Q: What does PET-OMAD-S (machine-learned potential) give for Sn4Ni3 (C2/m, no. 12) (under biaxial strain of +1.6% in the (010) plane)?
A: The atomic volume is 17.7 Å³ per atom.
When unstrained Sn4Ni3 (C2/m) is measured, the volume is 17.86 Å³/atom (diffraction).

Task: estimate the BLYP result for zinc metatitanate (ZnTiO3) (Pm-3m, no. 221) (P = 8 GPa).
Answer: atomic volume 11.1 Å³ per atom

Task: estimate the SevenNet-0 (machine-learned potential) result for SnGe3 (R3m).
Answer: atomic volume 26.9 Å³ per atom

Task: estimate the PET-OMat-S (machine-learned potential) result for Sn2SrSi2 (P-3m1, no. 164).
Answer: atomic volume 27.1 Å³ per atom

Q: What does PBEsol give for ordered Sn0.25Si0.75O2 (C2, no. 5)?
A: The atomic volume is 15.6 Å³ per atom.

Task: estimate the LDA result for SnSb2O6 (R3, no. 146).
Answer: atomic volume 14.6 Å³ per atom

Q: What does PBE give for PdSe (P63mc)?
A: The atomic volume is 22.7 Å³ per atom.
Measurements on PdSe (P42/mbc) find a volume of 19.50 Å³/atom (153 K, diffraction).

Q: What does PW91 give for Sc2S2Se (I-4m2)?
A: The atomic volume is 24.4 Å³ per atom.